Task: estimate the M05 result for Ca₂Si (Fm3̄m, no. 225) (+4.5% axial strain in the [001] direction).
Answer: calculated min. direct gap 1.627 eV
As measured, unstrained Ca2Si (Pnma) has a band gap of 0.9 eV (298 K).

Q: What does HSE06 give for Hf₂BiNaO₆ (R3, no. 146) (+1% axial strain in the [112̄0] direction)?
A: The calculated min. direct gap is 4.495 eV.

Q: What does PBEsol+D3(BJ) give for Hg₂MgTe₃ (Imm2, no. 44)?
A: The calculated min. direct gap is 0.492 eV.

Task: estimate the r²SCAN result for Mg2CdZn2Se5 (R3m) (+1.5% biaxial strain in the (0001) plane, other dimensions held).
Answer: calculated min. direct gap 1.662 eV

Q: What does GW (G0W0@HSE06) give for 4H-SiC (P6₃mc, no. 186)?
A: The calculated min. direct gap is 4.693 eV.
Experiment gives SiC (cubic, F-43m) a smallest direct gap of 6.0 eV (300 K).

Q: What does GW (G0W0@r2SCAN) give for ZnTe (P6₃mc, no. 186) (under 2 GPa pressure)?
A: The calculated min. direct gap is 2.630 eV.
Measurements on ZnTe (sphalerite, F-43m) at ambient pressure find a band gap of 2.25 eV (at Γ).

Q: What does GGA-PBEsol give for Hg₂Cd₂Mg₂TeS₅ (C2, no. 5) (-1.5% axial strain in the [010] direction)?
A: The calculated min. direct gap is 0.724 eV.

Task: estimate the GW (G0W0@HSE06) result for MgZn3Se4 (P-4m2).
Answer: calculated min. direct gap 3.243 eV

Q: What does evGW@r2SCAN give for Tl₂LaKI₆ (R3, no. 146)?
A: The calculated min. direct gap is 5.619 eV.

Task: estimate the HSE06 result for InBiS₃ (P2₁/m, no. 11).
Answer: calculated min. direct gap 2.318 eV
Experimentally, InBiS3 (Pnma) has a band gap of 1.3 eV (film, 500 nm, optical absorption).

Task: estimate the GW (G0W0@HSE06) result for Sn₄SrSe₂S₃ (Immm, no. 71).
Answer: calculated min. direct gap 0.539 eV

Q: What does RS-DDH+SOC give for Ga₂TeS₄ (C2/m, no. 12)?
A: The calculated min. direct gap is 2.496 eV.